| Compound | Space group | Case | Theory | Remark | Calculated smallest direct gap [eV] | experimental value |
|---|---|---|---|---|---|---|
| lonsdaleite (C) | P6₃/mmc | (101̄0) plane strained biaxially by -4.5% | PBE | - | 3.969 | unstrained C (diamond, Fd-3m): smallest direct gap 7.3 eV (Γ25'v to Γ15c) |
| Zn2SnSiO6 | R3 | +3.38% shear strain between [0001] and [1-100] | PBE0@PBE | - | 4.356 | - |
| HgAl₂S₄ | I4̄ | at a pressure of 2 GPa | GLLB-SC | - | 3.836 | - |
| CuPt-ordered In₀.₅Ga₀.₅As | R3m | - | HSE06 | - | 0.498 | In0.5Ga0.5As (alloy, F-43m): band gap 0.75 eV |
| ZrSiC₂ | P3m1 | - | LDA | doubtful: the gap is so narrow that the bands may be crossed or inverted | 0.294 | - |
| TeSe₁₁ | C2 | (001) plane strained biaxially by +2.4% | HSE06@PBE | - | 1.192 | - |
| Pb2SO5 | C2/m | - | PBE0@PBE | - | 5.264 | - |
| SnGeBi2Te5 | R3m | - | HSE06 | doubtful: the gap is so narrow that the bands may be crossed or inverted | 0.173 | - |
| wurtzite AlSb | - | - | GW (G₀W₀@PBEsol) | - | 1.642 | AlSb (zincblende, F-43m): smallest direct gap 2.22 eV |
| ordered AlP₀.₅As₀.₅ | Pmn2₁ | (001) plane strained biaxially by -0.8% | GW (G₀W₀@PBE) | - | 2.442 | - |
| Sb₂Se₂Te | R3̄m | (0001) plane strained biaxially by +2% | PBE+D3(BJ) | doubtful: the gap is so narrow that the bands may be crossed or inverted | 0.094 | - |
| CSi5N8 | I-4 | - | HSE06@PBE | - | 4.024 | - |
| W3MoS3Se5 | P3m1 | - | LDA | - | 1.287 | - |
| PbCdSeTe | R3m | +0.8% strain applied along the [0001] axis | PBEsol0 | - | 1.815 | - |
| AlB₃N₄ | P4̄m2 | +3% (110) biaxial strain, out-of-plane dimension fixed | GFN1-xTB (tight binding) | - | 1.693 | - |
| NaSbBr₂Cl₂ | Pm | (100) plane strained biaxially by +3% | PBE0@PBE | - | 3.684 | - |
| GeSi2O6 | C222 | -1% uniaxial strain along [100] | PBE | - | 4.800 | - |
| ordered In₀.₇₅Ga₀.₂₅P | Cm | - | LDA | - | 0.245 | In0.75Ga0.25P (P63mc): band gap 1.6 eV (nanostructure, 10 K, photoluminescence assigned to band-to-band emission) |
| In₆P₅As | C222 | - | PBE0@PBE | - | 1.633 | - |
| ordered Mg₀.₆₂₅Cd₀.₃₇₅S | P222 | under uniaxial strain of +1% in the [100] direction, other dimensions fixed | HSE06@PBE | - | 3.364 | - |
| ScInGaN3 | P3m1 | -0.8% biaxial strain in the (10-10) plane | WC | - | 1.811 | - |
| MgCdHgSe₃ | P3m1 | - | HSE06@PBE | - | 1.091 | - |
| NaNbO₃ | Pm3̄m | - | LDA | - | 2.425 | NaNbO3 (Pbcm): smallest direct gap 4.45 eV (295 K, spectroscopic ellipsometry) |
| GaBNAs | P6̄m2 | fixed GaBNP cell | LDA | - | 0.645 | - |
| ordered Sn₀.₅Ge₀.₂₅Si₀.₂₅O₂ | Pm | +1.5% (001) biaxial strain, out-of-plane dimension fixed | LDA | - | 1.093 | - |
| LuScSi₂O₇ | C2 | - | PBE | - | 4.800 | - |
| 3C-SiC | F-43m | -2% biaxial strain in the (111) plane | HSE06@PBE | - | 5.636 | unstrained SiC (3C, F-43m): smallest direct gap 6.0 eV (298 K) |
| ordered WSSe₀.₇₅Te₀.₂₅ | Pm | - | GW (G₀W₀@PBE) | - | 1.592 | - |
| rutile ZnF₂ | - | under +2.25% shear between [001] and [100] | r2SCAN | - | 4.276 | unstrained ZnF2 (P42/mnm): band gap 7.0 eV |
| HfSn3O8 | Cmmm | - | HSE06 | - | 3.598 | - |
| GeBi₃SbTe₇ | P3m1 | (0001) plane strained biaxially by +1.5% | LDA (VWN) | - | 0.219 | - |
| LaSiGeTaO8 | I-4m2 | -1.5% biaxial strain in the (100) plane | SCAN | - | 3.657 | - |